[r2SCAN+rVV10] C12H24MnN6O2S4 (P21/c): volume per atom = 10.3 Å³/atom [lab value: volume 10.80 Å³/atom (200 K, diffraction)]
[r2SCAN] K4Mg4As2BiSb (I4mm): volume per atom = 29.7 Å³/atom
[PBEsol] MnTiVO₄ (Cm, no. 8): volume per atom = 10.2 Å³/atom
[SevenNet-l3i5+D3(BJ) (machine-learned potential)] Ca₂Cu₂ZnO₂S₂ (I4/mmm, no. 139), -1.5% biaxial strain in the (100) plane: volume per atom = 13.9 Å³/atom